RbBa4Sb3O (space group I4/mcm) by DFT (PBE) → density 4.935 g cm⁻³, ⟨dNN⟩ 2.892 Å, length of lattice vector a 9.051 Å, lattice constant c 16.69 Å, average of the 4 shortest interatomic distances from the Rb site 3.645 Å [experiment: a = 8.937 Å (X-ray diffraction)]
In8Se7S (space group Cm) by PBE+D3(BJ) → density 5.396 g cm⁻³, ⟨dNN⟩ 2.637 Å, length of lattice vector a 33.82 Å, cell length b 4.019 Å, lattice constant c 6.956 Å, lattice angle β of the conventional cell 101.9 deg
BaPbTi2O6 (space group P4/mmm) by DFT (PBE) → density 6.951 g cm⁻³, ⟨dNN⟩ 2.157 Å, length of lattice vector a 4.004 Å, lattice constant c 7.992 Å, average of the 12 shortest interatomic distances from the Ba site 2.845 Å
antiperovskite Ni3GaN by DFT (PBEsol) → density 8.299 g cm⁻³, ⟨dNN⟩ 2.021 Å, length of lattice vector a 3.732 Å, average of the 2 shortest interatomic distances from the Ni site 1.866 Å
Fe2CoIn (space group P4/mmm) by DFT (PBE) → density 8.662 g cm⁻³, ⟨dNN⟩ 2.634 Å, length of lattice vector a 3.725 Å, lattice constant c 3.944 Å, average of the 12 shortest interatomic distances from the In site 2.686 Å
MgZn2O3 (space group Cm) by DFT (PBE) → density 4.565 g cm⁻³, ⟨dNN⟩ 1.993 Å, length of lattice vector a 5.661 Å, cell length b 9.804 Å, lattice constant c 5.649 Å, lattice angle β of the conventional cell 109.5 deg
HgSO4 (space group F-43m) by DFT (PBE) → density 3.185 g cm⁻³, ⟨dNN⟩ 1.605 Å, length of lattice vector a 8.521 Å, average of the 4 shortest interatomic distances from the Hg site 2.204 Å [experiment: HgSO4 (orthorhombic, Pmn21): density = 6.47 g/cm³ (298 K)]
Sc2Sb2S3Te3 (space group C2/m) by PBE+D3(BJ) → density 5.185 g cm⁻³, ⟨dNN⟩ 2.685 Å, length of lattice vector a 19.25 Å, cell length b 3.920 Å, lattice constant c 6.935 Å, lattice angle β of the conventional cell 96.12 deg
Cr3MoO12 (space group Cmmm) by DFT-LDA → density 3.906 g cm⁻³, ⟨dNN⟩ 1.769 Å, length of lattice vector a 7.207 Å, cell length b 14.45 Å, lattice constant c 3.625 Å, average of the 6 shortest interatomic distances from the Cr site 1.794 Å
LuIn3O6 (space group Cm) by DFT (PBE) → density 7.378 g cm⁻³, ⟨dNN⟩ 2.116 Å, length of lattice vector a 12.57 Å, cell length b 3.365 Å, lattice constant c 6.870 Å, lattice angle β of the conventional cell 107.5 deg
Hf3GeO8 (space group Cmmm) by r2SCAN meta-GGA → density 9.926 g cm⁻³, ⟨dNN⟩ 2.123 Å, length of lattice vector a 7.054 Å, cell length b 9.955 Å, lattice constant c 3.507 Å, average of the 8 shortest interatomic distances from the Ge site 2.106 Å
Hg6SSe4Te (space group P3m1) by DFT (PBEsol) → density 7.932 g cm⁻³, ⟨dNN⟩ 2.642 Å, length of lattice vector a 4.357 Å, lattice constant c 21.38 Å, average of the 4 shortest interatomic distances from the Hg site 2.672 Å